When F1 Na1 Nb4 O5 in No. 123 is calculated with SevenNet-l3i5 (machine-learned potential) (remark: without LO-TO splitting), the top zone-centre optical mode is 605 cm⁻¹.

We ran SevenNet-l3i5 (machine-learned potential) on TiCu in R-3m (remark: without LO-TO splitting) and found that its top zone-centre optical mode is 172 cm⁻¹.

We ran SevenNet-l3i5+D3(BJ) (machine-learned potential) on Cl3 Cs2 I3 Sn1 in No. 160 (remark: without LO-TO splitting) and found that its top zone-centre optical mode is 269 cm⁻¹.

When Al1 N7 Ti6 in No. 12 is calculated with DFT (PBE) (remark: without LO-TO splitting), the top zone-centre optical mode is 587 cm⁻¹.

When scandium(III) nitride in No. 186 (fixed GaN cell) is calculated with DFT (PBEsol) (remark: doubtful; without LO-TO splitting), the top zone-centre optical mode is 725 cm⁻¹. Experimentally, ScN (Fm-3m) has a highest zone-centre phonon of 340.7 cm⁻¹ (film, spectroscopic ellipsometry).

We ran DFT (PBEsol) on Al3GaP4 in P-43m (-1.5% uniaxial strain along [001]) (remark: without LO-TO splitting) and found that its top zone-centre optical mode is 437 cm⁻¹.

When ordered HgS0.5Te0.5 in No. 156 is calculated with Stillinger-Weber (force field) (remark: without LO-TO splitting), the top zone-centre optical mode is 329 cm⁻¹.

We ran PBEsol+D3(BJ) on wurtzite indium monophosphide in No. 186 (remark: without LO-TO splitting) and found that its top zone-centre optical mode is 339 cm⁻¹. In the lab, InP (zinc blende (B3), F-43m) shows a highest zone-centre phonon of 306.9 cm⁻¹ (confocal micro-Raman).

We ran DFT (PBEsol) on wurtzite cadmium(II) sulfide (-2.4% (11-20) biaxial strain) (remark: without LO-TO splitting) and found that its top zone-centre optical mode is 303 cm⁻¹. As measured, CdS (F-43m) has a highest zone-centre phonon of 246 cm⁻¹ (film, 4.1 nm, 100 K, in situ resonant Raman).

We ran MACE-MPA-0 (machine-learned potential) on Ca1 O2 Se1 Ti1 in No. 123 (remark: without LO-TO splitting) and found that its top zone-centre optical mode is 387 cm⁻¹.

We ran DFT (PBE) on cubic Laves phase NaAu2 (remark: without LO-TO splitting) and found that its top zone-centre optical mode is 190 cm⁻¹.

We ran MACE-MPA-0 (machine-learned potential) on Tl2Ga2SbBi3 in Pm (remark: without LO-TO splitting) and found that its top zone-centre optical mode is 134 cm⁻¹.

We ran PBE+D3(BJ) on P2 Pb1 Si1 in No. 156 (remark: without LO-TO splitting) and found that its top zone-centre optical mode is 527 cm⁻¹.

We ran SevenNet-l3i5 (machine-learned potential) on Al1 Ba1 La1 O4 in No. 107 (remark: doubtful: it relaxed to a cell whose proportions differ from the given one's by over 8%; without LO-TO splitting) and found that its top zone-centre optical mode is 585 cm⁻¹.

We ran MACE-MPA-0 (machine-learned potential) on Ce1 Cu2 Se4 Y1 in No. 12 (remark: without LO-TO splitting) and found that its top zone-centre optical mode is 202 cm⁻¹.

We ran SevenNet-0 (machine-learned potential) on Al1 In2 O6 Sc1 in No. 187 (remark: without LO-TO splitting) and found that its top zone-centre optical mode is 686 cm⁻¹.